Calculated properties

MACE-MPA-0 (machine-learned potential) gives K2Sb2TiS6 [P-3] (remark: without LO-TO splitting) a highest zone-center phonon frequency of 299 cm⁻¹.

PBE gives a freestanding sheet of CrSiTe3 an ionization potential of 5.0 eV.

EAM (force field) gives the W-Mo compound W3Mo4 [R3m] (-0.75% uniaxial strain along [0001]) a volume of 16 Å³ per atom.

PBE predicts that TbMn2GaAl2 [Cmcm] has a lattice constant a of 9.507 Å, a lattice constant b of 7.971 Å and a lattice constant c of 5.489 Å.

PET-OMat-S (machine-learned potential) predicts that the vanadium molybdenum silicide VMoSi [P-62m] (at 3 GPa) has a volume of 14 Å³ per atom.

PW91 gives LuSbO4 [P21212] (remark: doubtful: it relaxed to a cell whose proportions differ from the given one's by over 8%) a hole mass (harmonic mean over directions) of 2.214 m_e.

PET-MAD-S 1.6 (machine-learned potential) predicts that the chromium ruthenium phosphide Cr3Ru3P2 [Pm] (-1% biaxial strain in the (010) plane) has a volume of 12 Å³ per atom.

PBEsol predicts that the Ti-Nb-Co compound Ti3NbCo12 [Cmmm] has a density of states within about 0.4 eV of the Fermi level of 1.264 states/eV per atom.

PBEsol gives Hg4Cr2As3I3 [Pm] (-0.75% biaxial strain in the (100) plane) a volume of 30 Å³ per atom.

PET-MAD-S 1.6 (machine-learned potential) gives the scandium aluminum nitride Sc4AlN5 [C2/m] a shear modulus (Hill average) of 164.4 GPa, a Young's modulus (Hill average) of 389.4 GPa, a Poisson's ratio (Hill average) of 0.184, a longitudinal speed of sound in a polycrystal of 9.944 km/s, a transverse speed of sound in a polycrystal of 6.186 km/s and an elastic Debye temperature of 921.1 K.

MS2 gives gray antimony (Sb) (+1% uniaxial strain along [11-20]) an energy relative to the unstrained cell of 0.529 meV/atom and a uniaxial stress, positive in tension of 0.569 GPa.

SevenNet-0 (machine-learned potential) gives GaAl2AsSb2 [P3m1] (-2.25% biaxial strain in the (0001) plane, other dimensions held) an energy relative to the unstrained cell of 10.37 meV/atom and a mean in-plane stress, positive in tension of -2.780 GPa.

PBEsol gives Nb3AsP2 [Cm] (+1% biaxial strain in the (010) plane) an energy relative to the unstrained cell of 2.686 meV/atom and a mean in-plane stress, positive in tension of 2.741 GPa.

PBEsol predicts that ZrPtGe [F-43m] has a volume of 19 Å³ per atom. As measured, ZrPtGe (Pnma) has a volume of 16.91 Å³/atom (295 K, diffraction).

PBEsol predicts that the cesium platinum carbide Cs2PtC2 [P-3m1] has a lowest optical phonon at the zone centre (negative if imaginary) of 27.13 cm⁻¹.

PBE+D3(BJ) gives VBrCl [Cm] (+1% uniaxial strain along [100]) a net magnetic moment of 0.0 μB per atom.